Compound, Symmetry, Theory, Band-gap shift per unit pressure [meV/GPa], Theoretical dE_g/d ln V [eV], Theoretical dE_g^dir/d ln V [eV], Inverse volume compressibility [GPa], lab value
Ca₂SnO₄ (calcium orthostannate), "Cmce, No. 64", DFT (r2SCAN), 62.6, -8.27, -8.18, 132, "Ca2SnO4 (orthorhombic Pb2PtO4-type, Pbam): bulk modulus 125 GPa (300 K, high-pressure synchrotron powder XRD)"